Compound, Symmetry, System, Functional, Remark, Result, experimental value
ordered Cs0.25K0.75AcCl4, "R-3m, #166", -, N12, doubtful: it includes the strain energy of another functional's geometry, excess enthalpy over a mechanical mixture of Fd-3m KAcCl4 and Fd-3m CsAcCl4 -0.442 meV atom⁻¹, -
BaYAg2(110) surface, "P4/mmm, #123", 5.3 Å film, DFT-r2SCAN, -, mean nearest-neighbor separation 3.031 Å; film thickness (nucleus to nucleus) 3.229 Å; shortest interatomic distance 2.847 Å, -
Zr4Al, I4/m, "(001) surface, 4.2 Å film", DFT-PBEsol, -, work function 3.50 eV, -
Sr5N2S2(100) surface, "C2/m, #12", 11.3 Å film, HISS, -, E_vac − E_CBM 1.71 eV, -
CaCr2O6, "C2/m, #12", -, mBEEF, -, magnetic moment 0.22 μB/atom, -
PtNiO2(11-20) surface, "R-3m, #166", 8.5 Å film, DFT-PBEsol, not the ground state, work function 4.85 eV, -
La2Rh4AgSb3, "P-4m2, #115", -, optB88-vdW, -, density of states within about 0.4 eV of the Fermi energy 0.627 states/eV per atom, -
TaVAl6, "P4/mmm, #123", -, DFT (LDA), -, density of states within about 0.4 eV of the Fermi energy 0.240 states/eV per atom, -
ordered Hf0.5Zr0.5S0.5Se1.5, "Cm, #8", -, r2SCAN+rVV10, doubtful, CBM effective mass 0.49 m_0, -
ordered PbSe0.5Te0.5, "I4_1/amd, #141", -, DFT-PBEsol, -, calculated widest gap in the density of states around E_F 0.271 eV; calculated energy of the lowest unoccupied state relative to the highest occupied state 0.271 eV, "PbSe0.5Te0.5 (alloy, Fm-3m): band gap = 0.3 eV (300 K, optical gap)"
BaIrIn2, R3m, -, DFT-PBEsol, without LO-TO splitting, top zone-centre optical mode 170 1/cm, -
Y5PdCu4, "P4/mmm, #123", -, DFT-HSE06, doubtful: it includes the strain energy of another functional's geometry, heat of formation -0.41 eV per atom, -
CsTlZn2Sb2(11-20) surface, "P-3m1, #164", 4.5 Å film, DFT-HSE06, -, calculated direct band gap 1.514 eV, -
Ag5Pb2O6, "P-31m, #162", -, DFT-HSE06, -, density of states within about 0.4 eV of the Fermi energy 0.083 states/eV per atom, -
ordered AlTa0.5Nb0.5O4, "Cm, #8", "neutral point defect V_{O} (site 6 of 8), 36-atom cell", r2SCAN+rVV10, -, total spin moment per cell 2 μB; maximum site-projected spin moment 0.510 μB, -
Ba3Mg2(110) surface, "P4/mmm, #123", 12.1 Å film, DFT-HSE06, -, calculated bandgap energy 0.00 eV, -